Computed values

| crystal | space group | case | theory | remark | result | observed |
|---|---|---|---|---|---|---|
| AlNi | R-3m, rhombohedral | - | DFT-LDA | - | average volume per atom 11.8 Å^3/atom | AlNi (Pm-3m): volume 11.96 Å³/atom (diffraction) |
| Ca2O6SnTi | P4/mmm, tetragonal | under 6 GPa pressure | PET-OMat-S (machine-learned potential) | - | average volume per atom 12.2 Å^3/atom | - |
| FeMnNi | P3m1, trigonal | +3.6% shear, axes [0001] and [1-100] | PET-OMAD-S (machine-learned potential) | - | strain energy per atom 4.920 meV per atom; shear stress 4.353 GPa | - |
| Sn4SiGe5 | R3m | - | MACE-MPA-0 (machine-learned potential) | - | formation energy 0.08 eV/atom | - |
| NiAs-type PtSn | - | - | r²SCAN | - | average volume per atom 20.3 Å^3/atom | volume 19.78 Å³/atom (diffraction) |
| AlCuSSe | R3m, rhombohedral | - | PBEsol+D3(BJ) | - | hole effective mass m_h* harmonically averaged over directions 0.353 m_e; G_VRH 27.43 GPa; E_Hill 73.64 GPa; elastic stiffness constant C11 146.1 GPa; elastic stiffness constant C12 78.98 GPa | - |
| Rb2PbClF6 | Fm-3m | - | TPSS | doubtful: it includes the strain energy of another functional's geometry | formation energy -1.93 eV/atom | - |
| HfO8Zr3 | Amm2, orthorhombic | - | GGA-PBEsol | - | calculated minimum direct band gap 4.182 eV | - |
| ST12 Ge | - | - | GFN1-xTB (tight binding) | - | average volume per atom 22.4 Å^3/atom | volume 20.45 Å³/atom (diffraction) |
| MoRu2W3 | Amm2, orthorhombic | under 16 GPa pressure | SCAN | - | density of electronic states g(E) within roughly 0.2 eV on either side of the Fermi level 0.721 states/eV per atom | - |
| IrPdGe2 | Pmc21 | - | r²SCAN | - | formation energy -0.43 eV/atom | - |
| ZrTaNbN3 | C2/c | +1% uniaxial strain along [001] | DFT-LDA | - | average volume per atom 10.8 Å^3/atom | - |
| CdP2Zn2 | P-42m, tetragonal | under 15 GPa pressure | WC | - | average volume per atom 16.9 Å^3/atom | - |
| Ge2Si4W3 | Cm, monoclinic | - | PET-OMat-S (machine-learned potential) | - | formation energy -0.17 eV/atom | - |
| Cd3N | P6322 | - | GGA-PBE | - | mean NN distance 2.388 Å; cell length a 5.543 Å; lattice parameter c 5.716 Å; average Cd-site bond length (2 nearest neighbors) 2.388 Å | - |
| O5Sc2Zr | Cmc21, orthorhombic | - | GGA-PBE | - | average volume per atom 13.8 Å^3/atom | - |
| N2SiZn | R3m, rhombohedral | - | PET-MAD-S 1.6+D3(BJ) (machine-learned potential) | - | elastic stiffness constant C44 83.01 GPa | - |
| CrMoN2 | P-3m1 | -0.75% biaxial strain in the (11-20) plane | GGA-PBE | doubtful | ε_⊥ (normal to the (11-20) plane) 0.515 % | - |
| Cu2Pt | I4/mmm, tetragonal | - | GGA-PBE | - | density of electronic states g(E) within roughly 0.2 eV on either side of the Fermi level 0.367 states/eV per atom; average electron speed at the Fermi level 7.928 10⁵ m/s | - |
| chalcopyrite InLiTe2 | - | - | GGA-PBEsol | - | K_0 26 GPa | - |
| low clinoenstatite MgO3Si | - | +2.25% shear, axes [010] and [001] | GGA-PBE | - | hole effective mass m_h* harmonically averaged over directions 6.761 m_e; strain energy per atom 1.260 meV per atom; shear stress 1.656 GPa | - |
| SnF2Br2 | Cmmm | +1.2% biaxial strain in the (010) plane | rVV10 | doubtful | hole effective mass m_h* harmonically averaged over directions 4.058 m_e | - |
| ClFe2P | - | two-dimensional (2D) nanosheet, uniaxially strained by +1% along a shortest lattice vector, transverse dimensions unchanged | PET-OMat-S (machine-learned potential) | - | strain energy per atom 0.360 meV per atom; σ_2D (uniaxial, tensile positive) 0.386 N/m | - |
| WMoSi4 | Cmme | +1% biaxial strain in the (010) plane | optB88-vdW | - | density of electronic states g(E) within roughly 0.4 eV on either side of the Fermi level 0.130 states/eV per atom; strain energy per atom 3.831 meV per atom; mean biaxial stress (tension positive) 4.424 GPa | - |